First-principles data

Formula & Space group & Case & Functional & Remark & Result & experimental value \\
\hline
LaZn$_2$ & Imma, No. 74 & +1.6% biaxial strain parallel to (001) & DFT-r2SCAN & - & atomic volume 22.2 Å³ per atom & unstrained LaZn2 (Imma): volume 23.00 Å³/atom (diffraction) \\
C$_4$PbSi$_3$ & P3m1, No. 156 & - & DFT-PBEsol & - & atomic volume 12.1 Å³ per atom & - \\
Hf$_2$S$_7$Se$_3$Zr$_3$ & P3m1, No. 156 & +3% biaxial (0001) strain at constant perpendicular cell length & rev-vdW-DF2 & - & electron band mass 0.93 mₑ & - \\
FeIr2Sn3 & Cmmm & on the lattice of FeCo2Sn3 & DFT-PBEsol & - & density of states N(E) averaged over approximately E$_F$ ± 0.2 eV 0.806 states/eV per atom; spin polarization near E$_F$ -65.49 %; maximum site-projected spin moment 1.342 μB & - \\
Cd$_2$Pb$_4$SSe$_4$Te & Amm2, No. 38 & - & MACE-MPA-0 (machine-learned potential) & - & E$_f$ -0.47 eV per atom & - \\
Ba$_3$O$_9$Sn$_2$Ti & P4/mmm, No. 123 & +1.6% biaxial (100) strain at constant perpendicular cell length & PET-MAD-S 1.6+D3(BJ) (machine-learned potential) & - & strain energy per atom 8.253 meV per atom; average in-plane stress (tensile positive) 5.809 GPa & - \\
Ag$_2$Cr$_3$MnO$_8$ & R3m, No. 160 & - & PBE+U & - & a-axis length 6.126 Å; c 15.58 Å & - \\
ordered Si$_{0.5}$Sn$_{0.5}$ & Imm2, No. 44 & +2.4% biaxial (001) strain at constant perpendicular cell length & DFT-PBEsol & - & mean NN distance 2.580 Å; minimum distance from Sn to its nearest neighbors 2.628 Å; largest Sn–ligand distance in the first coordination shell 2.796 Å & - \\
Bi$_2$GeSeTe$_3$ & - & 2D sheet & DFT-PBEsol & doubtful & conduction band minimum below the vacuum level 4.98 eV & - \\
GaN$_2$Y & P-4m2, No. 115 & - & SevenNet-0 (machine-learned potential) & - & atomic volume 15.2 Å³ per atom & - \\
Al$_2$B$_6$Mn & R-3m, No. 166 & - & DFT (LDA) & doubtful: it includes the strain energy of another functional's geometry & E$_f$ -0.12 eV per atom & - \\
dimanganese trisulfide & R-3c, No. 167 & - & DFT-PBEsol & - & a-axis length 5.683 Å; c 15.54 Å; density 4.725 g/cm³; mean NN distance 2.270 Å & - \\